Calculated properties

MACE-MPA-0 (machine-learned potential) run on rock salt barium sulfide (Fm-3m, #225) finished: incompressibility = 44 GPa; vs experimental value: bulk modulus = 55.1 GPa (high-pressure X-ray diffraction)
LDA run on ordered AlP0.75As0.25 (Amm2, #38) finished: CBM effective mass = 0.30 mₑ
PBEsol run on gallium nitride (P-6m2, #187) finished: electronic density of states near the Fermi level (within about 0.2 eV) = 0.265 states/eV per atom, mean Fermi speed = 5.022 10⁵ m/s, E − EWZ = 926.6 meV per atom
MACE-MPA-0 (machine-learned potential) run on ordered NaTa0.5Nb0.5O3 (P4/mmm, #123) finished: incompressibility = 183 GPa
LDA run on CuRh3WTa (R3m, #160), on the lattice of TaWCo3Cu finished: avg. NN distance rNN = 2.437 angstrom, average nearest-neighbor distance at the 6-coordinate Rh site = 2.332 angstrom
PBE run on bismuth-V finished: mass density = 11.00 g cm⁻³, avg. NN distance rNN = 3.447 angstrom, unit-cell parameter a = 3.981 angstrom, minimum Bi–neighbor distance d_min = 3.447 angstrom; vs experimental value: Bi (A7, R-3m): density = 9.8 g/cm³ (293 K)
PBE run on Sn2P (I41/amd), +2.25% biaxial strain in the (001) plane finished: average volume per atom = 25 Å³ per atom
rev-vdW-DF2 run on nickel chloride (P-3m1, #164), at 3 GPa finished: mass density = 4.014 g cm⁻³, avg. NN distance rNN = 2.361 angstrom, minimum Ni–neighbor distance d_min = 2.361 angstrom; vs experimental value: NiCl2 (hexagonal, R-3m) at ambient pressure: density = 3.55 g/cm³ (298 K)